Simulation summary

| Compound | Space group | Case | Theory | Result | experiment |
|---|---|---|---|---|---|
| ZrH | P4/nmm | - | DFT (PBEsol) | net magnetic moment 0.0 μB/atom | - |
| double perovskite Sr2CoTeO6 | - | - | r2SCAN+U | formation energy -2.2 eV/atom | - |
| monoclinic TlInCl2 | P2_1/m | start: HSE06 | G₀W₀@HSE06 | least direct gap by G0W0 from HSE06 3.33 eV; excess of the least direct gap over the band gap by G0W0 from HSE06 0.33 eV | - |
| pyrite-type platinum dibismuthide | - | - | DFT (PBE) | net magnetic moment 0.0 μB/atom | - |
| tetragonal CsCoO2 | I4_122 | - | r2SCAN+U | net magnetic moment 0.0 μB/atom | - |
| tetragonal BaSrZn4P4 | P4/mmm | - | PBE0 | theoretical least direct gap 1.24 eV; density 4.87 g/cm³ | - |
| cubic copper(I) bromide | P-43m | - | r2SCAN+D4 | volume 20 Å³/atom | CuBr (F-43m): volume 23.09 Å³/atom (diffraction) |
| monoclinic CaY2Te2Se2 | P2/m | - | HSEsol | theoretical least direct gap 1.61 eV; theoretical band gap with spin-orbit coupling 1.36 eV; density 4.87 g/cm³; energy above competing phases 24 meV/atom | - |